Bi2Pd3RhO8 (P-1, #2)
functional: DFT-r2SCAN
theoretical E_gap: 0.00 eV

BaIrPtGe2 (I-4m2, #119)
functional: DFT-r2SCAN
theoretical E_gap: 0.00 eV

TlCu4Se3 (P4/mmm, #123)
functional: DFT-r2SCAN
theoretical E_gap: 0.00 eV

Tl3AgMn2Br9 (P-3m1, #164)
functional: r²SCAN+U+rVV10
theoretical E_gap: 0.00 eV

layered perovskite Sr2Nb2O7 (Cmc21, #36)
functional: DFT-HSE06
theoretical E_gap: 4.20 eV
experiment: band gap 3.9 eV (layered perovskite)

K2HfF6 (C2/c)
functional: DFT-HSE06
theoretical E_gap: 8.79 eV

Cs2PaNpS4 (P2/m, #10)
functional: DFT-HSE06
theoretical E_gap: 0.00 eV

EuAuSb (P63/mmc)
functional: DFT-HSE06
theoretical E_gap: 0.00 eV
experiment: band gap 0 eV (metallic, no gap)